Simulation summary

Formula  Space group  Case  Method  Remark  Result  expt.
NiAs-type CuSn  No. 194  -  TM  -  density of electronic states g(E) within roughly 0.2 eV on either side of the Fermi level 0.324 states/eV per atom; average band velocity magnitude at E_F 11.41 10⁵ m/s  -
orthorhombic CaGeO3  No. 63  -  DFT-r2SCAN  -  lowest zone-centre optic mode frequency (negative when imaginary) 134.3 cm^-1; κ_l,avg (300 K) 17.12 W/mK; mean phonon thermal conductivity κ_ph at 300 K, excluding phonon-isotope scattering 17.52 W/mK  -
tetragonal Rh4Cr  No. 87  uniaxial strain ∥ [100]: +1%  SevenNet-0 (machine-learned potential)  -  lowest zone-centre optic mode frequency (negative when imaginary) 106.2 cm^-1  -
monoclinic Y2Si2Se7  No. 12  -  DFT-PBEsol  -  bulk modulus K 40 GPa  -
tetragonal IrTi  No. 123  -  PET-OMAD-S (machine-learned potential)  -  average volume per atom 14.6 Å3/atom  volume = 14.74 Å³/atom (diffraction)
fluorite CeO2  -  +1.5% (111) biaxial strain  PBEsol+D3(BJ)  -  strain energy per atom 4.555 meV atom⁻¹; mean in-plane stress σ_∥ (positive = tensile) 3.765 GPa  -
tetragonal InZnBa2  No. 123  -  vdW-DF2  -  density of electronic states g(E) within roughly 0.2 eV on either side of the Fermi level 0.758 states/eV per atom; average band velocity magnitude at E_F 3.692 10⁵ m/s; direction-averaged Drude plasma frequency 3.140 eV; Drude plasma frequency for light polarized in the basal plane 2.553 eV; c-axis Drude plasma frequency 4.068 eV; product of resistivity and electron mean free path, averaged over directions 27.59 10⁻¹⁶ Ω m²  -
orthorhombic BiCa2Sb2  No. 71  -1.2% (100) biaxial strain  DFT-HSE06  without LO-TO splitting  highest Γ-point phonon frequency 189 cm^-1  -
rhombohedral NiPdO2  No. 166  under biaxial strain of +1% in the (0001) plane, other dimensions fixed  DFT-PBEsol  -  density of electronic states g(E) within roughly 0.2 eV on either side of the Fermi level 0.621 states/eV per atom; average band velocity magnitude at E_F 3.076 10⁵ m/s; strain energy per atom 2.585 meV atom⁻¹; mean in-plane stress σ_∥ (positive = tensile) 3.846 GPa  -
rhombohedral ordered AlAs0.5Sb0.5  No. 160  -  vdW-DF2  -  CBM effective mass 0.11 mₑ  -
trigonal In3ZnLaBa  No. 156  -  MACE-MPA-0 (machine-learned potential)  -  θ_D from the mean sound velocity 185.3 K  -
rhombohedral WMoTa2C3  No. 160  -  DFT-PBEsol  -  lowest zone-centre optic mode frequency (negative when imaginary) 69.70 cm^-1; phonon contribution to the basal-plane electrical resistivity at 300 K 44.33 uOhm cm; c-axis electron-phonon resistivity at 300 K 73.14 uOhm cm; electron-phonon coupling strength λ 0.869; electron mean free path at 300 K 2.412 nm  -
orthorhombic GaInPSb  No. 17  -  DFT-HSE06  -  maximum phonon frequency at Γ (simulation cell) 304.4 cm^-1  -
tetragonal V2Ba2Se2OF2  No. 139  uniaxial strain ∥ [100]: +1.5%  LDA (VWN)  not the ground state  density of electronic states g(E) within roughly 0.2 eV on either side of the Fermi level 0.677 states/eV per atom; near-E_F spin polarization 21.91 %; maximum atom-resolved spin moment 1.605 μB  -
rhombohedral Ir4P4TeSe3  No. 146  -  PET-OMAD-S (machine-learned potential)  -  elastic modulus C44 118.7 GPa; Poisson's ratio ν_H in the Hill approximation 0.249; polycrystalline longitudinal elastic wave velocity v_l 5.490 km/s; polycrystalline transverse sound velocity 3.173 km/s; θ_D from the mean sound velocity 409.6 K  -
Hg2ZnSe2Te  I-4m2  -  DFT-r2SCAN  -  average volume per atom 28.9 Å3/atom  -
Ba4H4IBr3  I4mm  -  SCAN+rVV10  -  orientationally averaged effective hole mass (harmonic average) 0.878 mₑ  -
CuPt3  P4/mmm  -  DFT-PBEsol  doubtful  density of electronic states g(E) within roughly 0.2 eV on either side of the Fermi level 1.379 states/eV per atom; average band velocity magnitude at E_F 3.443 10⁵ m/s  -
monoclinic AuTlI2  No. 12  uniaxial strain ∥ [001]: -0.5%  DFT-r2SCAN  -  lowest zone-centre optic mode frequency (negative when imaginary) 26.61 cm^-1; average high-frequency dielectric constant 5.099; zero-frequency electronic refractive index (directional average) 2.258  -
monoclinic Ag5Ba2AsSe5S  No. 8  -  BEEF-vdW  -  CBM effective mass 0.54 mₑ  -
trigonal BiTa2Cs3O9  No. 164  -  DFT-r2SCAN  -  average volume per atom 14.5 Å3/atom  -
CdSiP2 chalcopyrite  -  uniaxial strain ∥ [110]: +3.6%  DFT-r2SCAN  without LO-TO splitting  highest Γ-point phonon frequency 476 cm^-1  -
tetragonal GaCo2Ta  No. 139  -  HSE03  -  magnetization M 0.50 μB/atom  -
cubic ordered Mg0.5Cd0.5Sc  No. 225  -  DFT-r2SCAN  -  density 4.210 g cm⁻³; avg. NN distance r_NN 3.073 Å; lattice constant a 7.097 Å; average of the 8 shortest interatomic distances from the Cd site 3.073 Å  -
tetragonal In2SSe2  No. 109  -  r2SCAN+D4  -  orientationally averaged effective hole mass (harmonic average) 0.523 mₑ  -
tetragonal ScSr2O3Cl  No. 129  -  r2SCAN+D3(BJ)-ATM  -  orientationally averaged effective hole mass (harmonic average) 1.706 mₑ  -
ZrRh3  Pm-3m  on the lattice of TiRh3  DFT-r2SCAN  -  density of electronic states g(E) within roughly 0.2 eV on either side of the Fermi level 0.727 states/eV per atom; average band velocity magnitude at E_F 5.160 10⁵ m/s; direction-averaged Drude plasma frequency 6.660 eV; product of resistivity and electron mean free path, averaged over directions 6.904 10⁻¹⁶ Ω m²  -
ScGa2  Cmcm  -  DFT-r2SCAN  -  lowest zone-centre optic mode frequency (negative when imaginary) 43.80 cm^-1  -
CuAgZnGeS4  I-4  -  DFT-PBEsol  -  lowest zone-centre optic mode frequency (negative when imaginary) 57.68 cm^-1  -
trigonal LaNaSe2  No. 164  -  DFT-PBEsol  -  formation energy per atom -1.66 eV atom⁻¹  -
In5N2PAs2  Imm2  -  DFT-PBEsol  -  density of electronic states g(E) within roughly 0.4 eV on either side of the Fermi level 0.056 states/eV per atom; G_H 32.52 GPa; E_Hill 85.30 GPa; Poisson's ratio ν_H in the Hill approximation 0.311; theoretical Vickers hardness (H_v, empirical model) 4.911 GPa; polycrystalline longitudinal elastic wave velocity v_l 4.452 km/s  -
tetragonal AuCuTi  No. 107  -  DFT-PBEsol  -  lowest zone-centre optic mode frequency (negative when imaginary) 151.3 cm^-1  -